Formula & Symmetry & Case & Theory & Remark & Calculated band gap [eV] & experiment \\
\hline
CSe & Pnma & pressure: 1 GPa & HSE06+D3 & - & 3.59 & - \\
La₂In₂Se₅S & Cm & - & HSE06+D3(BJ) & - & 0.98 & - \\
Ti₄GaSn & P6̄m2 & biaxially strained by -3% in the (112̄0) plane & HSE06 & - & 0.00 & - \\
SbS₂ & C2/m & under biaxial strain of +1% in the (001) plane, other dimensions fixed & HSE06+D3(BJ) & - & 1.16 & - \\
wurtzite AlAs & P63mc & at 4 GPa & HSE03 & - & 2.22 & AlAs (phase not stated) at ambient pressure: band gap 2.23 eV (4 K, indirect) \\
Cs₃Au₃P₂ & R3̄m & uniaxially strained by +2.25% along [112̄0], zero transverse strain & HSE06 & - & 1.73 & - \\
NaLiV₂S₄ & P3̄m1 & - & HSE12 & - & 0.98 & - \\
CaMgSe₂ & P4/mmm & - & WC & - & 1.33 & - \\
C15 YNi₂ & - & - & HSE06 & - & 0.00 & - \\
Ru2Si & Fm-3m & at 4 GPa & PBEsol+DMFT & - & 0.00 & - \\
SrV2O6 & C2/m & - & HSE06 & - & 4.52 & - \\
SrCa₂LaNi & P4/mmm & - & HSE06 & - & 0.00 & - \\
ordered In₀.₅Ga₀.₅P & Cm & - & HISS & - & 2.12 & In0.5Ga0.5P (alloy, F-43m): band gap 1.9 eV (298 K, direct, random alloy (disordered Ga/In)) \\
bismuth sulphide (Bi₂S₃) & P2₁/m & keeping the Bi₂Se₃ lattice & CAM-B3LYP & - & 4.19 & unstrained Bi2S3 (Pnma): band gap 1.3 eV (298 K) \\
ordered Zr₀.₅Ti₀.₅N & C2/m & - & PBEsol+DMFT & - & 0.00 & - \\
Ba₄AsBiO & I4mm & - & HSE06 & - & 1.17 & - \\
SrMgMnPt2 & I-4m2 & - & LDA+SOC & not the ground state & 0.00 & - \\
Ta3Nb2 & I4/mmm & - & HSE06 & - & 0.00 & - \\
MgZn2O3 & I4/mmm & at 6 GPa & GW (G0W0 from r2SCAN) & - & 3.81 & MgZn2O3 (alloy, P63mc): band gap 3.99 eV (film, optical transmission) \\
LaLuInF₇ & Amm2 & - & HSE06 & - & 5.07 & - \\
WVS₃Se & P3m1 & biaxially strained by +1% in the (0001) plane & PBEsol+SOC & - & 0.00 & - \\
Cs2KInBr3Cl & Pm & - & HLE16 & - & 4.48 & - \\
BaSrCa2P2O & I4mm & +1% uniaxial strain along [001] & HISS & - & 1.79 & - \\
Hg₅SSe₂Te₂ & R3m & - & M05 & - & 0.80 & - \\
HfSnS₄ & C2/c & - & rev-vdW-DF2 & - & 0.38 & - \\
InB₄P₅ & R3m & - & rev-vdW-DF2 & - & 0.00 & - \\
Sb₃AlP₃As & Amm2 & - & HSE06 & - & 0.00 & - \\
Y2GeSe & R-3m & - & HSE06 & - & 0.00 & - \\
zinc-blende BeS & F-43m & +1% biaxial strain in the (110) plane & HSE06 & - & 4.01 & unstrained BeS (F-43m): band gap 5.5 eV \\
chalcopyrite CuBSe₂ & I4̄2d & uniaxial strain ∥ [110]: +3% & mBJ & - & 1.86 & - \\
MoCoPt₂ & Cmcm & - & PBEsol+SOC & - & 0.00 & - \\
Lu2InSn3O6 & C2/m & -3% biaxial strain in the (010) plane & HSE06 & - & 0.00 & - \\